Calculated properties

Mn3Co (P-4m2) was studied in MACE-MPA-0 (machine-learned potential), where its incompressibility equals 134 GPa. Pt2CuGa (P4/mmm) was studied in RPA@r²SCAN, where its formation energy from the elements equals -0.53 eV/atom. Within PET-OMAD-S (machine-learned potential), B6P5Sb (Cm) is found to have an incompressibility of 149 GPa. Within HSE06, SiSe (C2/m) (remark: doubtful) is found to have a theoretical direct band gap of 1.083 eV. Within HSE12, Fe2ZnAl (I4/mmm) (ferromagnetic (110) sheets with alternating magnetization) is found to have a density of electronic states g(E) within roughly 0.4 eV on either side of the Fermi level of 0.374 states/eV per atom, a spin polarization P close to the Fermi level of 32.91 % and a highest spin moment of any atom of 3.229 μ_B. Within PET-OMat-S (machine-learned potential), VO2 (Fm-3m) is found to have an incompressibility of 263 GPa. As measured, VO2 (monoclinic M1, P21/c) has a bulk modulus of 213 GPa (300 K, high-pressure powder XRD). YRu2Cd3 (P6/mmm) (pressure: 10 GPa) was studied in SevenNet-0 (machine-learned potential), where its mean atomic volume equals 19.0 Å³ per atom. Within r²SCAN, ordered Hf0.5Zr0.5IrCoIn (P-4m2) is found to have a density of electronic states g(E) within roughly 0.2 eV on either side of the Fermi level of 0.321 states/eV per atom, a spin polarization P close to the Fermi level of 74.67 %, a shear modulus (VRH average) of 75.81 GPa, a VRH Young's modulus of 198.9 GPa, an elastic constant C11 of 294.1 GPa and an elastic constant C12 of 92.10 GPa. Ta5Ga6 (Cmmm) (pressure: 20 GPa) was studied in r²SCAN, where its longest Ga–X distance (X = first-shell neighbor) equals 2.828 Å and its relative volume change equals -9.202 %. CsFe2As2 (I4/mmm) was studied in r²SCAN, where its density of electronic states g(E) within roughly 0.2 eV on either side of the Fermi level equals 0.586 states/eV per atom, its spin polarization P close to the Fermi level equals 50.54 % and its highest spin moment of any atom equals 1.792 μ_B. Within r²SCAN, La2Ni3MnPb4 (P-4m2) (remark: not the ground state) is found to have a volumetric mass density of 9.874 g/cm^3, a mean NN distance of 2.790 Å, a unit-cell parameter a of 4.583 Å, a unit-cell parameter c of 10.71 Å and an average Pb-site bond length (first coordination sphere) of 2.670 Å. Co7Cu (Fm-3m) (at the lattice parameters of Pd7Cu) was studied in PBEsol, where its net magnetic moment μ equals 1.58 Bohr magnetons per atom.